{"formula": "monoclinic K3PaS6Sr2", "sg": "C2/m", "xc": "DFT (r2SCAN)", "band gap E_g neglecting spin-orbit coupling (r2SCAN) [eV]": 2.38}
{"formula": "cubic Ba2LaO6Sb", "sg": "Pn-3", "xc": "DFT (r2SCAN)", "valence-band separation E_v1 − E_v2 [eV]": 0.00}
{"formula": "tetragonal PbPd2Tb2", "sg": "P4/mbm", "xc": "DFT (r2SCAN)", "volume [Å³ per atom]": 22, "experimental value": "volume = 22.15 Å³/atom (diffraction)"}
{"formula": "rhombohedral AsBrCaZn", "sg": "R-3m", "xc": "r2SCAN+rVV10", "hole eff. mass (ab plane) [m0]": 0.48}